Compound	Space group	System	expt.	Theory	Remark	Result
InSbS3	Pmn2_1	-	-	r²SCAN+D3(BJ)	-	effective mass of electrons 0.44 m_e
Cd3PbTe4	Pmm2	on the lattice of Cd3HgTe4	-	PET-MAD-S 1.6 (machine-learned potential)	without LO-TO splitting	ω_max(Γ) 166 cm⁻¹
Sc2CrN3	I4/mmm	with the lattice vectors of Sc2TiN3	-	MN15-L	-	total magnetic moment per atom 0.50 μB/atom
NbMoN	P4/nmm	-	-	SevenNet-l3i5 (machine-learned potential)	-	bulk elastic modulus 272 GPa
Bi2S2Se	R-3m	-	-	r²SCAN+D3(BJ)	-	effective mass of electrons 0.20 m_e
CaReF6	R-3	+2% equibiaxial strain in (11-20)	-	PBEsol	-	c-axis lattice parameter 14.80 Å; crystallographic density D_x 3.790 g/cm^3; ⟨d_NN⟩ 1.991 Å; shortest Re–neighbor distance in the first coordination shell 1.954 Å; first-shell Re bond distance (max.) 1.961 Å; out-of-plane strain ε_⊥ for the (11-20) orientation -1.022 %
AgZn2InSe4	I-42m	-	-	PET-MAD-S 1.6 (machine-learned potential)	-	isotropic shear modulus μ (Hill approximation) 19.88 GPa; E_VRH 53.18 GPa; elastic modulus C11 69.55 GPa; elastic modulus C12 45.46 GPa; elastic modulus C13 47.03 GPa; elastic modulus C33 73.25 GPa
Ag3AuSe2	R32	uniaxial [11-20] strain of +2%	unstrained Ag3AuSe2 (I4132): band gap = 0.9 eV (powder, diffuse reflectance)	HSE06	-	calculated direct band gap 1.180 eV; total energy per atom referenced to zero strain 0.750 meV/atom; uniaxial stress σ (positive in tension) 0.549 GPa
Hf4C3N	Pm-3m	-	-	HSE06	-	calculated bandgap 0.00 eV
AuBiIn	F-43m	-	-	PET-OMat-S (machine-learned potential)	-	elastic modulus C11 63.23 GPa; elastic modulus C12 61.73 GPa; elastic modulus C44 -4.57 GPa
ScAuAg	I4mm	-	-	r²SCAN+SOC	-	formation energy per atom -0.64 eV atom⁻¹
Hf4GaSnN2	P-6m2	-	-	PBEsol	-	elastic modulus C33 274.4 GPa; elastic modulus C44 113.8 GPa; Poisson's ratio (Voigt–Reuss–Hill average) 0.256; polycrystalline longitudinal sound velocity 4.921 km s⁻¹; v_t (polycrystal) 2.820 km s⁻¹; elastic-constant Debye temperature T_D 372.6 K
Ti2Ge5C7	R3m	-2.4% equibiaxial strain in (0001)	-	PBEsol	doubtful	total (electronic + ionic) dielectric constant 16.5
MgCeSn	I4/mmm	+1% equibiaxial strain in (100)	unstrained MgCeSn (Pnma): ordered moment = 1.45 μB (for Ce, 2 K, neutron powder diffraction)	PBEsol	-	average DOS within approximately ±0.2 eV of the Fermi level 2.863 states/eV per atom; spin polarization near the Fermi level 76.53 %; largest local magnetic moment (spin contribution) 0.770 Bohr magnetons; total energy per atom referenced to zero strain 1.674 meV/atom; mean biaxial stress (tension positive) 0.979 GPa
Ba2CaSr3F6	C2/m	-	-	PBEsol	-	polycrystalline longitudinal sound velocity 4.032 km s⁻¹; v_t (polycrystal) 2.088 km s⁻¹; elastic-constant Debye temperature T_D 236.9 K
TiP2O6F2	P-3m1	-0.75% equibiaxial strain in (0001)	-	HSE06+D3	-	V/N 12.9 Å³/atom
In4Sb3N	P-43m	-	-	HSE06	doubtful: it includes the strain energy of another functional's geometry	formation energy per atom 0.07 eV atom⁻¹
Cl (chlorine)	Cmce	external pressure of 2 GPa	-	HISS	-	calculated bandgap 5.03 eV
Mo3Cu2	I4/mmm	-	-	PBEsol	-	lowest zone-center optical phonon frequency (negative if imaginary) 125.6 cm⁻¹
NbAl2Mn3	P4/mmm	-	-	r²SCAN	-	lowest zone-center optical phonon frequency (negative if imaginary) 128.4 cm⁻¹
PtS (platinum(II) sulfide)	P4_2/m	+1.5% equibiaxial strain in (001)	unstrained PtS (P42/mmc): volume = 18.36 Å³/atom (diffraction)	LDA	-	V/N 16.8 Å³/atom
LiLuPtSn	F-43m	-	-	HISS+SOC	-	V/N 17.9 Å³/atom
PbBiO2F	P2_1/m	-	-	PBEsol	-	formation energy per atom -1.55 eV atom⁻¹
Hf2Zr2GeSi	C2	-	-	PET-MAD-S 1.6 (machine-learned potential)	-	bulk elastic modulus 115 GPa
Zn3V2O8	P-1	-	-	HISS	-	v_t (polycrystal) 2.776 km s⁻¹; elastic-constant Debye temperature T_D 399.7 K
ordered Sn0.75Ge0.25O2	P-4m2	external pressure of 10 GPa	-	HLE17	-	calculated direct band gap 2.561 eV
CdTe (cadmium telluride)	R3m	-	CdTe (F-43m): volume = 34.01 Å³/atom (diffraction)	Stillinger-Weber (force field)	-	V/N 34.0 Å³/atom
Sc2YAlN4	P3m1	-	-	DD-PBE0	-	calculated bandgap 2.92 eV
LaPt3B	Pm-3m	-	-	BLYP	-	calculated bandgap 0.00 eV
Ba2SrSb2	P-3m1	-	-	HSE06	-	calculated direct band gap 1.089 eV
La2Rh2Ag	P2/m	-	-	PET-MAD-S 1.6 (machine-learned potential)	-	isotropic shear modulus μ (Hill approximation) 19.49 GPa; E_VRH 53.37 GPa; Poisson's ratio (Voigt–Reuss–Hill average) 0.369; polycrystalline longitudinal sound velocity 3.340 km s⁻¹; v_t (polycrystal) 1.520 km s⁻¹; elastic-constant Debye temperature T_D 178.6 K
ordered NiSn1.25Ge0.75	P-43m	[001] axis strained by +2.4%, remaining dimensions unchanged	-	HISS	-	average DOS within approximately ±0.4 eV of the Fermi level 0.256 states/eV per atom; total energy per atom referenced to zero strain 5.589 meV/atom; uniaxial stress σ (positive in tension) 4.013 GPa